Calculated properties

We ran DFT (LDA) on the (001) facet of B20 cobalt monogermanide (7.0 Å film) and found that its electron work function is 4.5 eV.
We ran DFT-PBE on the (010) facet of BaCoMnGe2 (space group Fdd2, orthorhombic) (8.0 Å film) (remark: doubtful) and found that its electron work function is 3.5 eV.
We ran DFT-PBE on ordered Hf0.5Ti0.5Si (space group Pmn21, orthorhombic) and found that its average DOS within approximately ±0.2 eV of the Fermi level is 0.267 states/eV per atom.
We ran MACE-MPA-0 (machine-learned potential) on HfSnS4 (space group Imma, orthorhombic) and found that its cell volume per atom is 24 A^3/atom.
We ran DFT-PBEsol on a (111) film of ScIr3 (about 9 Å thick, with La for the outermost Sc) (remark: doubtful) and found that its average DOS within approximately ±0.2 eV of the Fermi level is 0.812 states/eV per atom.
When a neutral N vacancy defect (next to 2 Ta and 4 Ti) in Ti3Ta3C4N2 (space group P4mm, tetragonal) (48-atom cell) is calculated with DFT-PBE, the average DOS within approximately ±0.4 eV of the Fermi level is 0.362 states/eV per atom.
We ran r2SCAN+D4 on the neutral Cu interstitial in ordered GaSe0.625S0.375 (space group P3m1, trigonal) (48-atom cell, from the pure elements) and found that its formation energy E_f is 2.2 eV.
Measurements on BN (P-6m2) find an optical gap of 6.04 eV (deep-UV cryogenic micro-photoluminescence of the exciton). We ran HSE06@PBE on BN (space group P-6m2) and found that its calculated largest eigenvalue gap in the neighborhood of the Fermi level is 5.632 eV and its calculated HOMO-LUMO gap is 5.632 eV.
We ran PET-OMat-S (machine-learned potential) on the (11-20) facet of CoPdNi (space group P3m1, trigonal) (5.2 Å film) and found that its γ_surf is 1.9 J/m².
We ran DFT-PBEsol on a neutral C vacancy defect (next to 2 Ta and 4 V) in Ta2VC3 (space group I4/mmm, tetragonal) (30-atom cell) and found that its average DOS within approximately ±0.4 eV of the Fermi level is 0.424 states/eV per atom.
We ran DFT (LDA) on the (11-20) surface of MnCo (space group P-6m2) (8.5 Å film) (remark: doubtful) and found that its electron work function is 4.7 eV.
We ran DFT (LDA) on a neutral W-on-S antisite (site 1 of 3) in ordered WS1.5Se0.5 (space group P3m1, trigonal) (24-atom cell) and found that its total spin moment ms of the cell is 1.977 Bohr magnetons and its largest on-site spin moment is 1.103 Bohr magnetons.
When a neutral Li-on-Si antisite in LiSiNO (space group Pca21, orthorhombic) (32-atom cell) is calculated with HSE06@PBE, the calculated largest eigenvalue gap in the neighborhood of the Fermi level is 4.863 eV, the calculated HOMO-LUMO gap is 1.120 eV, the total spin moment ms of the cell is 3 Bohr magnetons and the largest on-site spin moment is 0.376 Bohr magnetons.
When the (11-20) facet of PbSnSb2 (space group R3m, rhombohedral) (8.3 Å film) is calculated with DFT-PBEsol (remark: doubtful), the average DOS within approximately ±0.2 eV of the Fermi level is 0.365 states/eV per atom.
When AlAg (space group P4/mmm, tetragonal) is calculated with EAM (force field), the bulk modulus B0 is 105 GPa.
When the (001) facet of S-MgCuAl2 (7.1 Å film) is calculated with DFT-PBE, the γ_surf is 1.3 J/m².
We ran DFT-PBE on a (010)-oriented film of SiCO4 (about 8 Å thick (on the ordered crystal's own axes), with Te for the outermost O) and found that its ionisation energy is 5.3 eV.
We ran MACE-MPA-0 (machine-learned potential) on N substituting for O (next to 1 Al, 1 Cd and 2 In) in CdInAlO4 (space group Imma) (1 in 16) and found that its substitution energy E_sub is 4.5 eV.
We ran DFT (LDA) on the (11-20) facet of ordered Ga0.4Al0.6As (space group R3m, rhombohedral) (8.1 Å film) and found that its electron affinity χ is 4.2 eV.
When the (100) facet of RbTlO (space group P4/nmm, tetragonal) (12.7 Å film) is calculated with PBE+D3, the electron affinity χ is 2.9 eV.
When ordered Nb0.8Ta0.2N (space group Amm2, orthorhombic) is calculated with DFT (LDA) (remark: doubtful: it includes the strain energy of another functional's geometry), the formation enthalpy is -1.6 eV atom⁻¹.
When a neutral V-on-Nb antisite in VTaNbC3 (space group P3m1) (24-atom cell) is calculated with DFT (LDA), the mean radial displacement of the defect's first coordination shell (positive outward) is -0.050 Å and the displacement d_max of the most displaced host atom is 0.110 Å.
We ran DFT (r2SCAN) on the (010) facet of YSc2InAlN5 (space group Imm2, orthorhombic) (6.9 Å film) and found that its electron affinity χ is 2.6 eV.
When the (010) surface of Pb3Sn2S5 (space group C2/m) (6.3 Å film) is calculated with DFT-PBEsol, the electron work function is 3.9 eV.
When In substituting for Si in PbSiC2 (space group P-4m2) (1 in 8) is calculated with PBE+D3(BJ), the calculated largest eigenvalue gap in the neighborhood of the Fermi level is 0.865 eV and the calculated HOMO-LUMO gap is 0.000 eV.
When the (001) surface of Ni2Cu3 (space group Immm) (6.2 Å film) is calculated with revPBE (remark: doubtful), the average DOS within approximately ±0.2 eV of the Fermi level is 1.034 states/eV per atom.
We ran SCAN on a neutral Sb-on-Bi antisite in a sheet of BiSbSeTe2 (35-atom cell, from the pure elements) (remark: doubtful: it includes the strain energy of another functional's geometry) and found that its formation energy E_f is 0.2 eV.
We ran DFT (LDA) on the (100) surface of HfO2 (space group P42/nmc) (8.8 Å film) and found that its ionisation energy is 5.4 eV.
When the neutral Cu interstitial in CsRbPdCl6 (space group F-43m, cubic) (36-atom cell) is calculated with DFT (r2SCAN) (remark: doubtful: the moment doesn't fit the electron count, so bands are partly filled on this k-mesh), the total spin moment ms of the cell is 0.750 Bohr magnetons and the largest on-site spin moment is 0.479 Bohr magnetons.
When the (010) facet of ordered Si0.5Sn0.5 (space group Cm, monoclinic) (8.4 Å film, hydrogen-capped) is calculated with DFT-PBEsol, the ionisation energy is 4.6 eV.
We ran DFT (r2SCAN) on the (001) facet of barium cerate (BaCeO3) (space group Pnma, orthorhombic) (12.4 Å film) and found that its ionisation energy is 5.3 eV.
In experiments on ScN (Fm-3m), the volume is 10.94 Å³/atom (diffraction). When rock-salt scandium nitride is calculated with DFT-PBEsol, the cell volume per atom is 11 A^3/atom.